First-principles data

Compound; Symmetry; System; Method; Remark; Calculated bandgap energy [eV]; observed
Ir₄ScY₃; P4/mmm, #123; (110) surface, d_slab = 11.6 Å; HSE06; -; 0.00; -
LaV6Sn6; P6/mmm; -; HSE06; -; 0.00; -
InN₃Sc₂; Cmcm, #63; (001) surface, d_slab = 4.5 Å; HSEsol; -; 2.48; -
AlNaSe₂; I4/mcm, #140; -; HSE06; -; 3.22; -
La8Ag2Al; C2/m; (110) surface, 14.8 Å film; HSE06; -; 0.00; -
Cd₂MnPd₃Ti₂; Fmmm, #69; -; GGA-PBEsol; doubtful; 0.00; -
TiAg2Cu3Al4; Cm; -; optPBE-vdW; -; 0.00; -
CuPtSb; F-43m, #216; (110) surface, d_slab = 12.9 Å; HSE06; -; 0.00; -
GaSe (gallium selenide); Cmcm, #63; -; GW (G0W0@PBEsol); -; 1.49; GaSe (P-6m2): band gap = 1.99 eV (band-edge photoluminescence peak)
AlCuRhSc; F-43m, #216; (110) surface, d_slab = 6.5 Å; HSE06; -; 0.00; -
SnTe₅; Cmcm, #63; -; HSE06; -; 0.00; -
Pb₃S₂Se; P2₁/m, #11; (100) surface, d_slab = 14.6 Å; r²SCAN; -; 0.98; -
LaPt₂Zn₂; I4/mmm, #139; (100) surface, d_slab = 4.0 Å; GGA-PBEsol; -; 0.00; -
Be₂MgP₂; P-3m1, #164; -; HSE06; -; 1.29; -
RbK5P2; P3m1; (11-20) surface, 14.1 Å film; HISS; -; 0.52; -
Ir₄MgSc₅; P4/mmm, #123; (110) surface, d_slab = 8.9 Å; HSEsol; -; 0.00; -
AlCd₂CuSe₄; I-4, #82; -; HSE06; -; 1.65; -
Ge₂SeTe; Pmc2₁, #26; -; HSE06; -; 1.03; -
La4Sn2O; I4/mmm; (100) surface, 4.8 Å film; LDA; -; 0.00; -
W2Mo3; I4/mmm; (110) surface, 8.9 Å film; HSE06; -; 0.00; -
Ag₃Al; C2/c, #15; (001) surface, d_slab = 9.4 Å; HSE06; -; 0.00; -
BiPt₄Sb₃Se₄; Cm, #8; -; BEEF-vdW; -; 0.00; -
Cu₃Ge (copper germanide); I4/mmm, #139; -; HSE06; -; 0.00; -
Sc3Zr; P63/mmc; (0001) surface, 5.1 Å film; HSE06; -; 0.00; -